First-principles data

We ran DFT (r2SCAN) on LaMg2ZnP3 in P63/mmc and found that its static permittivity is 18.
When Ge2S3 in Pnma is calculated with r²SCAN and r²SCAN+rVV10, the static permittivity is 16.
In experiments on SmBO3 (phase not stated), the static permittivity is 9.3 (ceramic, microwave frequency). When SmBO3 in P-1 is calculated with DFT (r2SCAN), the static permittivity is 12.
We ran DFT (r2SCAN) on Sr<sub>2</sub>VO<sub>3</sub>(PO<sub>4</sub>) in #8 and found that its static permittivity is 8.
When Zn<sub>2</sub>TeO<sub>5</sub> in #15 is calculated with DFT (r2SCAN), the static permittivity is 15.
We ran DFT (r2SCAN) on Ag2Al2Se3S in C2 and found that its static permittivity is 8.
We ran DFT (r2SCAN) on zinc diselenite in #15 and found that its static permittivity is 10.
When Tb<sub>3</sub>CuSnS<sub>7</sub> in #173 is calculated with DFT (r2SCAN), the static permittivity is 15.
We ran DFT (r2SCAN) on HfTi<sub>2</sub>Ni<sub>4</sub>Sb<sub>4</sub> in #121 and found that its static permittivity is 24.
When indium antimonate in #14 is calculated with DFT (r2SCAN), the static permittivity is 12.
When pyrochlore In<sub>2</sub>Ru<sub>2</sub>O<sub>7</sub> is calculated with PBEsol+U, the static permittivity is 22.
When Eu<sub>2</sub>FeH<sub>6</sub> in #225 is calculated with r²SCAN+U and HSE06, the static permittivity is 11.
When BaPdV2O8 in P-3 is calculated with DFT (r2SCAN), the static permittivity is 12.
When Ba2FeUO6 in Fm-3m is calculated with r²SCAN+U and HSE06, the static permittivity is 25.
When GaTaO4 in Pnc2 is calculated with DFT (r2SCAN), the static permittivity is 23.
We ran DFT (r2SCAN) on monoclinic silver carbonate and found that its static permittivity is 12.
When Sr<sub>2</sub>(NO<sub>3</sub>)(OH)<sub>3</sub> in #189 is calculated with DFT (r2SCAN), the static permittivity is 8.
When K<sub>4</sub>CuV<sub>5</sub>O<sub>15</sub>Cl in #75 is calculated with r²SCAN and HSE06, the static permittivity is 10.
When scandium metaphosphate in #9 is calculated with DFT (r2SCAN), the static permittivity is 6.
In the lab, AlNbO4 (C2/m) shows a static permittivity of 12 (ceramic, at microwave frequency). We ran DFT (r2SCAN) on monoclinic aluminum niobate in #12 and found that its static permittivity is 12.
We ran r²SCAN+U+rVV10 and HSE06 on Rb3Mo2Br9 in P63/mmc and found that its static permittivity is 7.
Measurements on NaNiF3 (Pnma) find a static permittivity of 7.9 (single crystal, along b, 295 K, capacitance at 100 kHz). We ran r²SCAN+U and HSE06 on sodium nickel fluoride in #62 and found that its static permittivity is 6.
We ran DFT (r2SCAN) on Rb2PdH4 in P42/mnm and found that its static permittivity is 5.
We ran DFT (r2SCAN) on Ba<sub>2</sub>GaSbO<sub>6</sub> in #225 and found that its static permittivity is 19.
We ran r²SCAN+U and HSE06 on bismuth nickelate in #146 and found that its static permittivity is 19.
When scheelite-type europium(II) molybdate is calculated with PBEsol+U, the static permittivity is 11.
We ran DFT (r2SCAN) on Ag<sub>2</sub>MgF<sub>4</sub> in #65 and found that its static permittivity is 6.
We ran PBEsol+U on MgNiO<sub>2</sub> in #123 and found that its static permittivity is 11.
When I-copper tungsten selenide is calculated with r²SCAN and r²SCAN+rVV10, the static permittivity is 8.
When BaSr<sub>2</sub>F<sub>6</sub> in #139 is calculated with DFT (r2SCAN), the static permittivity is 7.
We ran r²SCAN and r²SCAN+rVV10 on Ga2Te3 in Cc and found that its static permittivity is 13.
We ran DFT (r2SCAN) on BeB2C2 in Pmmn and found that its static permittivity is 10.